Calculated properties

tetradymite-type Sb2SeTe2 (R-3m, rhombohedral) was studied in rVV10, where its cell volume per atom equals 32.2 Å³ per atom. When it is measured, the volume is 30.32 Å³/atom (302 K, diffraction).
CrNb8 (I4/mmm, tetragonal) was studied in PET-OMat-S (machine-learned potential), where its cell volume per atom equals 17.6 Å³ per atom.
Within DFT-r2SCAN, Ga4AgCuNi6 (I4/mmm, tetragonal) (under biaxial strain of +2% in the (100) plane) is found to have a cell volume per atom of 12.3 Å³ per atom.
Ga2BaSe4 (Cccm, orthorhombic) was studied in vdW-DF2, where its cell volume per atom equals 32.2 Å³ per atom.
Ga2CdAu2La (P-3m1, trigonal) (uniaxially strained by +1.5% along [0001]) was studied in DFT-r2SCAN, where its cell volume per atom equals 21.3 Å³ per atom.
YV2Al4 (I4/mmm) was studied in DFT-r2SCAN, where its cell volume per atom equals 16.7 Å³ per atom.
Co3Si (P6_3/mmc, hexagonal) was studied in DFT-PBEsol, where its cell volume per atom equals 10.1 Å³ per atom.
PbSiGe2 (Pmm2, orthorhombic) (under biaxial strain of -0.75% in the (001) plane) was studied in DFT-r2SCAN, where its cell volume per atom equals 25.9 Å³ per atom.
Within rMS-RPBEl, AlPt2Ti (P4/mmm, tetragonal) is found to have a cell volume per atom of 14.7 Å³ per atom.
Within rVV10, CSe2 (Pa-3, cubic) is found to have a cell volume per atom of 28.9 Å³ per atom.
Cs2KGaF6 (Fm-3m) was studied in r²SCAN-L, where its cell volume per atom equals 18.1 Å³ per atom.
Within HSE06+D3, TiCl2 (Fmm2, orthorhombic) (under biaxial strain of +0.5% in the (010) plane) is found to have a cell volume per atom of 19.3 Å³ per atom.
Hg2CdMgSe4 (Fmm2, orthorhombic) was studied in DFT-HSE06, where its cell volume per atom equals 28.6 Å³ per atom.
Within DFT-r2SCAN, Sc3Y5Sb6As2 (R-3m, rhombohedral) is found to have a cell volume per atom of 27.1 Å³ per atom.
SnZn2Ag4SiO8 (P1, triclinic) (under biaxial strain of -1.6% in the (100) plane) was studied in DFT-HSE06, where its cell volume per atom equals 14.0 Å³ per atom.
Within r²SCAN+rVV10, Cs2Ge2Se5 (P21/c) is found to have a cell volume per atom of 36.9 Å³ per atom.
YIrGe2 (Cmcm) was studied in MACE-MPA-0 (machine-learned potential), where its cell volume per atom equals 19.8 Å³ per atom.
C9H3Cl2NO2S (C2/c, monoclinic) was studied in HSE06+D3(BJ), where its cell volume per atom equals 13.1 Å³ per atom. In the lab, it shows a volume of 13.11 Å³/atom (120 K, diffraction).
C14H14N4O6 (P-1, triclinic) was studied in r²SCAN+D3(BJ), where its cell volume per atom equals 8.7 Å³ per atom. In the lab, it shows a volume of 9.09 Å³/atom (100 K, diffraction).
Within DFT-PBEsol, AgAu5Sn4Sb4 (P-1) (at 4 GPa) is found to have a cell volume per atom of 22.7 Å³ per atom.
Ru5Ir (Cmmm, orthorhombic) was studied in SevenNet-0 (machine-learned potential), where its cell volume per atom equals 14.1 Å³ per atom.
CuPS3 (P4_2/mnm, tetragonal) (under an applied pressure of 4 GPa) was studied in DFT-PBEsol, where its cell volume per atom equals 18.0 Å³ per atom.
Within DFT-r2SCAN, Ga3IrZr2 (R-3m, rhombohedral) is found to have a cell volume per atom of 16.7 Å³ per atom.
Within r²SCAN+D3(BJ), InGa2Se4 (Pm) is found to have a cell volume per atom of 23.3 Å³ per atom.